| formula | space group | system | experiment | method | result |
|---|---|---|---|---|---|
| PtCoO2 | R-3m | (11-20) surface, 5.6 Å film | - | PBEsol | work function Φ 4.87 eV |
| ZnHfO3 | R3c | - | - | MACE-MPA-0+D3(BJ) (machine-learned potential) | formation energy per atom -2.84 eV atom⁻¹ |
| TaSiC2 | P3m1 | - | - | PBE | DOS within ~0.2 eV of E_F 0.492 states/eV per atom; Fermi velocity averaged over the Fermi surface 3.259 10⁵ m/s; isotropic shear modulus μ (Hill approximation) 100.9 GPa; VRH Young's modulus 258.7 GPa; elastic tensor component C11 364.8 GPa; elastic tensor component C12 114.2 GPa |
| half-Heusler TiPtGe | - | (110) surface plane, 8.4 Å film | - | optB88-vdW | ionisation energy 4.47 eV |
| YInScAlN4 | Cm | (010) surface, 8.8 Å film | - | HSEsol | CBM depth below vacuum 2.59 eV |
| Bi2Te2S | - | 2D form | - | PBE | CBM depth below vacuum 4.84 eV |
| TaWMo | Cmmm | (010) surface plane, 20.3 Å film | - | PBE | DOS within ~0.2 eV of E_F 0.585 states/eV per atom |
| L10 CoPt | P4/mmm | - | volume 13.34 Å³/atom (diffraction) | PBEsol | V/N 12.9 A^3/atom |